Calculated properties

## HgAlInO2Se2 (C2)
PBE results
remark: without LO-TO splitting
highest phonon wavenumber at q = 0 (without LO–TO splitting): 811 cm-1

## BaPbZr2O6 (Pmm2)
PBEsol results
ΔE_f: -2.98 eV per atom

## ZrWC (P3m1), -1.5% biaxial strain in the (11-20) plane
CHGNet 0.3.0 (machine-learned potential) results
total energy per atom referenced to zero strain: 4.828 meV per atom
mean biaxial stress (tension positive): -3.623 GPa

## Al3NP2 (P3m1)
PET-MAD-S 1.6 (machine-learned potential) results
cell volume per atom: 16.9 Å3/atom

## Mn3AlC (Pm-3m), -1.6% uniaxial strain along [110]
revPBE results
density of electronic states g(E) within roughly 0.2 eV on either side of the Fermi level: 0.732 states/eV per atom
spin polarisation in the vicinity of the Fermi level: -41.46 %
max. atomic spin moment m_s: 1.337 Bohr magnetons
experiment: unstrained Mn3AlC (perovskite type, Pm-3m): ordered moment 1.25 μB (for Mn)

## PbGe (R-3m)
LDA results
cell volume per atom: 26.0 Å3/atom

## IrCuAl3 (P3m1), on the lattice of NiCuAl3
PBE results
density of electronic states g(E) within roughly 0.2 eV on either side of the Fermi level: 0.191 states/eV per atom

## Ho2MnGe3 (P6/mmm)
PBE results
cell volume per atom: 20.1 Å3/atom

## BaTiO3 (barium titanium oxide) (Amm2), +1.5% biaxial strain in the (001) plane, other dimensions held
PBE results
lowest ω_opt(Γ) (< 0 if imaginary): -166.9 cm-1
average high-frequency dielectric constant: 5.452
directionally averaged long-wavelength refractive index: 2.335
experiment: unstrained BaTiO3 (P4mm): electronic permittivity 5.4; unstrained BaTiO3 (orthorhombic, Amm2): refractive index 2.395 (at 589 nm, least principal value)

## CsPbI2Br (Pmmm), started as P21/m
SCAN results
remark: doubtful: it includes the strain energy of another functional's geometry
relative energy E_rel (reference: Pmmm structure): -0.04 meV per atom

## ordered MoS1.5Se0.5 (P3m1), +1% uniaxial strain along [11-20]
PBE+D3(BJ) results
lowest ω_opt(Γ) (< 0 if imaginary): 34.60 cm-1

## TlNaCl2 (R-3m), on the lattice of KNaCl2
PBE results
remark: without LO-TO splitting
highest phonon wavenumber at q = 0 (without LO–TO splitting): 170 cm-1

## Ba2TiTaO6 (P4/mmm), -1% biaxial strain in the (001) plane
PBE results
density of electronic states g(E) within roughly 0.2 eV on either side of the Fermi level: 0.230 states/eV per atom
total energy per atom referenced to zero strain: 3.110 meV per atom
mean biaxial stress (tension positive): -3.711 GPa

## NiCu2AuSn2 (I4mm)
LAK results
remark: doubtful: it includes the strain energy of another functional's geometry
ΔE_f: 0.09 eV per atom

## antiferrodistortive strontium titanium oxide, -1.5% uniaxial strain along [001]
PBEsol results
cell volume per atom: 11.7 Å3/atom
experiment: unstrained SrTiO3 (I4/mcm): volume 11.84 Å³/atom (diffraction)

## ordered Sn0.125Ge0.625Si0.25 (P3m1), P3m1 order with 10% unlike pairs
PBEsol results
total energy with respect to the P3m1 configuration with 20% unlike-atom pairs: 0.222 meV per atom

## CuBiBr2I2 (P2/m)
PBE+D3(BJ) results
ΔE_f: -0.64 eV per atom

## In8Se7S (P3m1)
PBE+D3(BJ) results
calculated energy band gap: 0.32 eV

## Li2Sr6SbAsO12 (R-3), +0.8% biaxial strain in the (11-20) plane
r2SCAN results
remark: doubtful
harmonic average of the effective mass of holes over crystal directions: 2.178 m_0

## hcp copper (P6_3/mmc), +3% uniaxial strain along [11-20]
LDA results
cell volume per atom: 11.1 Å3/atom
experiment: unstrained Cu (Fm-3m): volume 11.79 Å³/atom (293 K, diffraction)

## BaPbHfZrO6 (Pmmm)
MACE-MPA-0 (machine-learned potential) results
ΔE_f: -3.04 eV per atom

## HfLu (P-6m2)
PBE results
density of electronic states g(E) within roughly 0.2 eV on either side of the Fermi level: 1.264 states/eV per atom
average Fermi velocity: 2.798 10⁵ m/s

## Pb6SSe3Te2 (P3m1)
RPBE results
m_e*: 0.19 m_0

## TiWN2 (P-6)
r2SCAN results
density of electronic states g(E) within roughly 0.4 eV on either side of the Fermi level: 0.148 states/eV per atom